Calculated properties

YH₂F (space group P4/mmm), pressure: 1.5 GPa / PBEsol / cell volume per atom 18.7 Å3/atom
W₂Co₂CuAl₃ (space group Pmmm), pressure: 4 GPa / PBEsol / cell volume per atom 12.9 Å3/atom
Ag₂NiSn (space group Pmm2) / PBEsol / cell volume per atom 16.2 Å3/atom
LaIr₅ (space group P6/mmm) / PET-OMat-S (machine-learned potential) / cell volume per atom 18.1 Å3/atom; vs experimental value: volume = 17.63 Å³/atom (diffraction)